Calculated properties

tetragonal barium titanate (P4mm), at a pressure of 4 GPa by rigid-ion Morse (force field) (remark: doubtful) => V/N 12.5 Å³ per atom [measured: BaTiO3 (P4mm) at ambient pressure: volume = 12.86 Å³/atom (diffraction)]
Al3GaO6 (Cm), +4.5% (010) biaxial strain by DFT (PBE) => V/N 10.7 Å³ per atom
rock-salt niobium carbide (Fm-3m), +1.5% (001) biaxial strain by DFT (PBE) => V/N 11.5 Å³ per atom [measured: unstrained NbC (Fm-3m): volume = 11.16 Å³/atom (diffraction)]
Sc2GaN3 (Immm), +3.6% strain applied along the [100] axis by PET-OMat-S (machine-learned potential) => V/N 11.3 Å³ per atom
alpha-ZrSi (Pnma), -0.75% biaxial strain in the (010) plane by DFT (PBE) => V/N 17.6 Å³ per atom [measured: unstrained ZrSi (Pnma): volume = 17.41 Å³/atom (diffraction)]
WRuC (R3m) by optB88-vdW => V/N 11.9 Å³ per atom
Mn5Si3-type pentamolybdenum trisilicide, -3% strain applied along the [0001] axis by MACE-MPA-0 (machine-learned potential) => V/N 14.3 Å³ per atom [measured: unstrained Mo5Si3 (I4/mcm): volume = 14.17 Å³/atom (diffraction)]
alpha-Si3N4 (P31c), -2% uniaxial strain along [1-100] by DFT (r2SCAN) => V/N 10.3 Å³ per atom [measured: unstrained Si3N4 (P31c): volume = 10.49 Å³/atom (diffraction)]
Ga2NP (P-6m2) by PBE+D3(BJ) => V/N 19.5 Å³ per atom
AlCrCSi (R3m), at a pressure of 6 GPa by DFT (PBE) => V/N 11.1 Å³ per atom
Cu2Zn3O5 (Imm2) by DFT (PBEsol) (remark: doubtful) => V/N 11.6 Å³ per atom
Ba2FeNbO6 (barium iron niobate) (P4/mmm), P4/mmm site ordering, fraction of unlike pairs = 67% by WC => V/N 13.2 Å³ per atom
MgV2O6 (magnesium metavanadate) (C2/m), at a pressure of 8 GPa by DFT (PBEsol) => V/N 10.2 Å³ per atom [measured: MgV2O6 (C2/m) at ambient pressure: volume = 11.28 Å³/atom (diffraction)]
MnP-type palladium monosilicide (Pnma), at a pressure of 1.5 GPa by DFT (PBE) => V/N 15.0 Å³ per atom [measured: PdSi (Pnma) at ambient pressure: volume = 14.51 Å³/atom (diffraction)]
Ba2SrTi2SnO9 (Cmmm) by vdW-DF => V/N 13.8 Å³ per atom
SrCaH4 (Pmn21) by DFT (PBE) => V/N 13.4 Å³ per atom
AlB3As4 (P-43m), -1.5% biaxial strain in the (001) plane by DFT (PBEsol) => V/N 15.6 Å³ per atom
PbSiP2 (R3m) by PBE+D3(BJ) => V/N 25.4 Å³ per atom
ReMoO6 (P4mm), +2% uniaxial strain along [100] by PET-OMat-S (machine-learned potential) => V/N 13.9 Å³ per atom
SrMn2Sb2 (P-3m1) by PET-OMat-S (machine-learned potential) (remark: not the ground state; doubtful: it relaxed to a cell whose proportions differ from the given one's by over 8%) => V/N 28.9 Å³ per atom
Ag6ZnSn (Pmm2), at a pressure of 10 GPa by PET-MAD-S 1.6 (machine-learned potential) => V/N 16.1 Å³ per atom
GeSi2O6 (C2), -2.4% strain applied along the [100] axis by PET-OMat-S (machine-learned potential) => V/N 13.4 Å³ per atom
Cu2ZnTiS4 (I-42m) by DFT (PBEsol) => V/N 18.3 Å³ per atom
Zn2STe (R3m), -1.6% (0001) biaxial strain by PBE+D3 => V/N 23.5 Å³ per atom
KSn2AsBr2 (P-6m2) by DFT (PBE) => V/N 32.3 Å³ per atom
Pb2ZrTiO6 (PZT 50/50) (P4/mmm) by DFT (PBEsol) => V/N 13.1 Å³ per atom
wurtzite magnesium telluride by DFT (PBEsol) => V/N 33.4 Å³ per atom [measured: volume = 32.42 Å³/atom (diffraction)]
Nd2Mn3Al9 (Cmcm) by DFT (PBE) => V/N 17.6 Å³ per atom
Pt4GeSi (P-6m2), at a pressure of 6 GPa by DFT-LDA => V/N 14.2 Å³ per atom
HfZrO4 (Pmmn), +1% uniaxial strain along [010] by DFT (PBEsol) => V/N 11.0 Å³ per atom
VCoSi (Amm2), -1.5% (001) biaxial strain by PET-MAD-S 1.6 (machine-learned potential) => V/N 11.3 Å³ per atom [measured: unstrained VCoSi (Pnma): volume = 12.23 Å³/atom (293 K, diffraction)]
HfTiW2O10 (Pmm2) by DFT (PBEsol) => V/N 12.4 Å³ per atom